Computed values

Mg4MnTe4S [I-4]
functional: r²SCAN+rVV10
remark: without LO-TO splitting
ω_max(Γ): 317 1/cm

AgIr2S4 [C2/m]
functional: HSE06
remark: without LO-TO splitting
ω_max(Γ): 431 1/cm

Sm2Zr3O9 [P-1]
functional: r²SCAN
remark: without LO-TO splitting
ω_max(Γ): 794 1/cm

Ca3HgTi4O12 [P2_1/m]
functional: r²SCANh
remark: without LO-TO splitting
ω_max(Γ): 821 1/cm

Bi2O2(TeO3) [C2]
functional: r²SCAN+rVV10
remark: without LO-TO splitting
ω_max(Γ): 765 1/cm
observed: Bi2O2(TeO3) (Aem2): highest zone-centre phonon 762 cm⁻¹ (nanostructure, 20 nm, Raman)

ZnHfF6 [R-3]
functional: r²SCAN
remark: without LO-TO splitting
ω_max(Γ): 652 1/cm

copper molybdate (CuMoO4) [Cm]
functional: r²SCAN
remark: without LO-TO splitting
ω_max(Γ): 925 1/cm

pyrochlore lanthanum dititanate [Fd-3m]
functional: HSE06
remark: without LO-TO splitting
ω_max(Γ): 733 1/cm

P-phase sodium niobate
functional: r²SCAN
remark: without LO-TO splitting
ω_max(Γ): 915 1/cm

Rb4Mn3ZrO2F10 [P4/mmm]
functional: PBEsol+U
remark: without LO-TO splitting
ω_max(Γ): 463 1/cm

SbS2 [C2/m]
functional: r²SCAN+rVV10
remark: without LO-TO splitting
ω_max(Γ): 482 1/cm

W2O3(PO4)2 [R-3m]
functional: r²SCAN+U
remark: without LO-TO splitting
ω_max(Γ): 1310 1/cm